Within PET-OMat-S (machine-learned potential), Bi<sub>3</sub>MnFeSb<sub>3</sub>O<sub>14</sub> (space group R-3m) (remark: not the ground state) is found to have an elastic stiffness coefficient c<sub>44</sub> of 78.52 GPa, a ν<sub>H</sub> of 0.286, a v<sub>L</sub> (polycrystal) of 5.662 km/s, a polycrystalline transverse sound velocity of 3.099 km/s and an elastic Debye temperature θ<sub>D</sub> of 433.2 K. FePt<sub>2</sub>Ni (space group I4/mmm) was studied in EAM (force field), where its elastic stiffness coefficient c<sub>44</sub> equals 88.66 GPa, its ν<sub>H</sub> equals 0.384, its v<sub>L</sub> (polycrystal) equals 4.134 km/s, its polycrystalline transverse sound velocity equals 1.794 km/s and its elastic Debye temperature θ<sub>D</sub> equals 258.4 K. tetragonal Heusler MnRh<sub>2</sub>Sb was studied in SevenNet-0 (machine-learned potential) (remark: doubtful: it relaxed to a cell whose proportions differ from the given one's by over 8%), where its elastic stiffness coefficient c<sub>44</sub> equals 23.11 GPa, its ν<sub>H</sub> equals 0.456, its v<sub>L</sub> (polycrystal) equals 4.293 km/s, its polycrystalline transverse sound velocity equals 1.219 km/s and its elastic Debye temperature θ<sub>D</sub> equals 165.3 K. Within PET-OMat-S (machine-learned potential), Hf<sub>2</sub>Fe<sub>2</sub>Ir<sub>2</sub>TlGa (space group P-4m2) is found to have an elastic stiffness coefficient c<sub>44</sub> of 89.26 GPa, a ν<sub>H</sub> of 0.317, a v<sub>L</sub> (polycrystal) of 4.254 km/s, a polycrystalline transverse sound velocity of 2.201 km/s and an elastic Debye temperature θ<sub>D</sub> of 292.4 K. Within r2SCAN, Hf<sub>4</sub>Ru<sub>5</sub>Li (space group P4/mmm) (on the lattice of Hf4Ru5Zn) is found to have an elastic stiffness coefficient c<sub>44</sub> of 46.55 GPa, a ν<sub>H</sub> of 0.304, a v<sub>L</sub> (polycrystal) of 4.568 km/s, a polycrystalline transverse sound velocity of 2.424 km/s and an elastic Debye temperature θ<sub>D</sub> of 319.0 K. Within MACE-MPA-0 (machine-learned potential), MoPt<sub>4</sub> (space group R-3m) is found to have an elastic stiffness coefficient c<sub>44</sub> of 48.78 GPa, a ν<sub>H</sub> of 0.379, a v<sub>L</sub> (polycrystal) of 4.277 km/s, a polycrystalline transverse sound velocity of 1.888 km/s and an elastic Debye temperature θ<sub>D</sub> of 253.9 K. TaW4Mo4 (space group I4/mmm) was studied in EAM (force field), where its elastic stiffness coefficient c<sub>44</sub> equals 127.3 GPa, its ν<sub>H</sub> equals 0.298, its v<sub>L</sub> (polycrystal) equals 5.445 km/s, its polycrystalline transverse sound velocity equals 2.921 km/s and its elastic Debye temperature θ<sub>D</sub> equals 385.2 K. Within PET-MAD-S 1.6 (machine-learned potential), ordered HgS<sub>0.25</sub>Se<sub>0.5</sub>Te<sub>0.25</sub> (space group I-42m) is found to have an elastic stiffness coefficient c<sub>44</sub> of 20.47 GPa, a ν<sub>H</sub> of 0.373, a v<sub>L</sub> (polycrystal) of 2.867 km/s, a polycrystalline transverse sound velocity of 1.290 km/s and an elastic Debye temperature θ<sub>D</sub> of 139.2 K. Within PET-MAD-S 1.6 (machine-learned potential), Pb<sub>2</sub>CdSnS<sub>4</sub> (space group R3m) is found to have an elastic stiffness coefficient c<sub>44</sub> of 29.33 GPa, a ν<sub>H</sub> of 0.340, a v<sub>L</sub> (polycrystal) of 3.675 km/s, a polycrystalline transverse sound velocity of 1.808 km/s and an elastic Debye temperature θ<sub>D</sub> of 208.0 K. Within rev-vdW-DF2, CS<sub>2</sub> (space group Pa-3) is found to have an elastic stiffness coefficient c<sub>44</sub> of 3.96 GPa and a ν<sub>H</sub> of 0.300. Within vdW-DF-cx, Bi<sub>2</sub>CF<sub>2</sub> (space group P-3m1) is found to have an elastic stiffness coefficient c<sub>44</sub> of 42.93 GPa and a ν<sub>H</sub> of 0.312. MgScBi (space group P4/nmm) was studied in PET-OMat-S (machine-learned potential), where its elastic stiffness coefficient c<sub>44</sub> equals 22.06 GPa, its ν<sub>H</sub> equals 0.262, its v<sub>L</sub> (polycrystal) equals 3.486 km/s, its polycrystalline transverse sound velocity equals 1.980 km/s and its elastic Debye temperature θ<sub>D</sub> equals 220.8 K. LaTlSeTe (space group P-6m2) was studied in PET-OMat-S (machine-learned potential), where its elastic stiffness coefficient c<sub>44</sub> equals 14.66 GPa, its ν<sub>H</sub> equals 0.290, its v<sub>L</sub> (polycrystal) equals 2.809 km/s, its polycrystalline transverse sound velocity equals 1.528 km/s and its elastic Debye temperature θ<sub>D</sub> equals 154.2 K. CdSnP<sub>2</sub> (space group P-4m2) was studied in SevenNet-l3i5 (machine-learned potential), where its elastic stiffness coefficient c<sub>44</sub> equals 32.99 GPa, its ν<sub>H</sub> equals 0.295, its v<sub>L</sub> (polycrystal) equals 4.312 km/s, its polycrystalline transverse sound velocity equals 2.327 km/s and its elastic Debye temperature θ<sub>D</sub> equals 260.1 K. Measurements on CdSnP2 (chalcopyrite, I-42d) find a Debye temperature of 264 K. PdAu<sub>6</sub>Sn (space group I4/mmm) was studied in PET-OMat-S (machine-learned potential), where its elastic stiffness coefficient c<sub>44</sub> equals 16.65 GPa, its ν<sub>H</sub> equals 0.449, its v<sub>L</sub> (polycrystal) equals 2.971 km/s, its polycrystalline transverse sound velocity equals 0.902 km/s and its elastic Debye temperature θ<sub>D</sub> equals 116.4 K. Zr4AuIn3 (space group P4/mmm) was studied in SevenNet-0 (machine-learned potential), where its elastic stiffness coefficient c<sub>44</sub> equals 37.06 GPa, its ν<sub>H</sub> equals 0.406, its v<sub>L</sub> (polycrystal) equals 3.910 km/s, its polycrystalline transverse sound velocity equals 1.554 km/s and its elastic Debye temperature θ<sub>D</sub> equals 187.0 K. CoNi<sub>3</sub>Si<sub>2</sub> (space group P-6m2) was studied in PET-OMat-S (machine-learned potential), where its elastic stiffness coefficient c<sub>44</sub> equals 43.11 GPa, its ν<sub>H</sub> equals 0.385, its v<sub>L</sub> (polycrystal) equals 6.132 km/s, its polycrystalline transverse sound velocity equals 2.648 km/s and its elastic Debye temperature θ<sub>D</sub> equals 402.0 K. Within PET-OMat-S (machine-learned potential), LaEuMn<sub>2</sub>O<sub>6</sub> (space group P4/mmm) is found to have an elastic stiffness coefficient c<sub>44</sub> of 88.49 GPa, a ν<sub>H</sub> of 0.273, a v<sub>L</sub> (polycrystal) of 6.285 km/s, a polycrystalline transverse sound velocity of 3.514 km/s and an elastic Debye temperature θ<sub>D</sub> of 509.3 K. Within PET-MAD-S 1.6 (machine-learned potential), BaMoO<sub>4</sub> (space group I4<sub>1</sub>/amd) is found to have an elastic stiffness coefficient c<sub>44</sub> of 13.99 GPa, a ν<sub>H</sub> of 0.348, a v<sub>L</sub> (polycrystal) of 4.409 km/s, a polycrystalline transverse sound velocity of 2.131 km/s and an elastic Debye temperature θ<sub>D</sub> of 267.0 K. In the lab, BaMoO4 (I41/a) shows a Debye temperature of 295 K (calorimetric, relaxation calorimetry at very low temperatures). Within MACE-MPA-0 (machine-learned potential), Y3AuIn5 (space group P-62m) is found to have an elastic stiffness coefficient c<sub>44</sub> of 41.99 GPa, a ν<sub>H</sub> of 0.292, a v<sub>L</sub> (polycrystal) of 3.538 km/s, a polycrystalline transverse sound velocity of 1.917 km/s and an elastic Debye temperature θ<sub>D</sub> of 217.7 K. Within PET-OMat-S (machine-learned potential), AgBr<sub>3</sub> (space group R-3m) is found to have an elastic stiffness coefficient c<sub>44</sub> of 0.93 GPa and a ν<sub>H</sub> of 0.428. Within r2SCAN, CaMnF6 (space group R-3) is found to have an elastic stiffness coefficient c<sub>44</sub> of 35.40 GPa, a max. atomic spin moment m<sub>s</sub> of 2.773 μ_B, a v<sub>L</sub> (polycrystal) of 3.742 km/s, a polycrystalline transverse sound velocity of 2.402 km/s and an elastic Debye temperature θ<sub>D</sub> of 329.0 K. Within MACE-MPA-0 (machine-learned potential), Zn<sub>2</sub>SiTe<sub>4</sub> (space group I-42m) is found to have an elastic stiffness coefficient c<sub>44</sub> of 23.08 GPa, a ν<sub>H</sub> of 0.273, a v<sub>L</sub> (polycrystal) of 3.130 km/s, a polycrystalline transverse sound velocity of 1.749 km/s and an elastic Debye temperature θ<sub>D</sub> of 184.2 K. Within PET-OMat-S (machine-learned potential), Ga2Al5As4Sb3 (space group R3m) is found to have an elastic stiffness coefficient c<sub>44</sub> of 29.78 GPa, a ν<sub>H</sub> of 0.254, a Vickers hardness (empirical model) of 4.928 GPa, a v<sub>L</sub> (polycrystal) of 4.835 km/s, a polycrystalline transverse sound velocity of 2.777 km/s and an elastic Debye temperature θ<sub>D</sub> of 308.7 K. Within SevenNet-l3i5 (machine-learned potential), Hf6CdBi2 (space group P-62m) (remark: doubtful: it relaxed to a cell whose proportions differ from the given one's by over 8%) is found to have an elastic stiffness coefficient c<sub>44</sub> of 42.81 GPa, a ν<sub>H</sub> of 0.394, a v<sub>L</sub> (polycrystal) of 3.341 km/s, a polycrystalline transverse sound velocity of 1.397 km/s and an elastic Debye temperature θ<sub>D</sub> of 166.3 K. Fe6IrSi (space group R-3m) (on the lattice of Fe6IrGa) was studied in PET-OMat-S (machine-learned potential), where its elastic stiffness coefficient c<sub>44</sub> equals 48.03 GPa, its ν<sub>H</sub> equals 0.319, its v<sub>L</sub> (polycrystal) equals 4.973 km/s, its polycrystalline transverse sound velocity equals 2.566 km/s and its elastic Debye temperature θ<sub>D</sub> equals 369.8 K. Within MACE-MPA-0 (machine-learned potential), Nb<sub>2</sub>Ti<sub>3</sub>Mo<sub>4</sub> (space group P-3m1) is found to have an elastic stiffness coefficient c<sub>44</sub> of 70.64 GPa, a ν<sub>H</sub> of 0.363, a v<sub>L</sub> (polycrystal) of 5.646 km/s, a polycrystalline transverse sound velocity of 2.621 km/s and an elastic Debye temperature θ<sub>D</sub> of 345.2 K. MoCu<sub>3</sub>Te<sub>4</sub> (space group P-43m) was studied in r2SCAN, where its elastic stiffness coefficient c<sub>44</sub> equals 21.72 GPa, its ν<sub>H</sub> equals 0.283, its v<sub>L</sub> (polycrystal) equals 2.798 km/s, its polycrystalline transverse sound velocity equals 1.538 km/s and its elastic Debye temperature θ<sub>D</sub> equals 173.2 K. Within PET-OMat-S (machine-learned potential), Fe6ZnSi (space group R-3m) is found to have an elastic stiffness coefficient c<sub>44</sub> of 54.29 GPa, a ν<sub>H</sub> of 0.271, a v<sub>L</sub> (polycrystal) of 4.816 km/s, a polycrystalline transverse sound velocity of 2.699 km/s and an elastic Debye temperature θ<sub>D</sub> of 399.1 K. Ti3Co4Ag (space group R-3m) was studied in PET-OMat-S (machine-learned potential), where its elastic stiffness coefficient c<sub>44</sub> equals 45.21 GPa, its ν<sub>H</sub> equals 0.359, its v<sub>L</sub> (polycrystal) equals 5.446 km/s, its polycrystalline transverse sound velocity equals 2.557 km/s and its elastic Debye temperature θ<sub>D</sub> equals 362.7 K. Within PET-OMat-S (machine-learned potential), La<sub>3</sub>RuGa<sub>2</sub>Zn<sub>3</sub> (space group P-62m) is found to have an elastic stiffness coefficient c<sub>44</sub> of 39.55 GPa, a ν<sub>H</sub> of 0.324, a v<sub>L</sub> (polycrystal) of 3.399 km/s, a polycrystalline transverse sound velocity of 1.734 km/s and an elastic Debye temperature θ<sub>D</sub> of 205.5 K. Within PBEsol, V<sub>5</sub>CrFe<sub>4</sub> (space group P4/mmm) (remark: doubtful) is found to have an elastic stiffness coefficient c<sub>44</sub> of 77.09 GPa, a ν<sub>H</sub> of 0.355, a v<sub>L</sub> (polycrystal) of 6.720 km/s, a polycrystalline transverse sound velocity of 3.187 km/s and an elastic Debye temperature θ<sub>D</sub> of 473.1 K.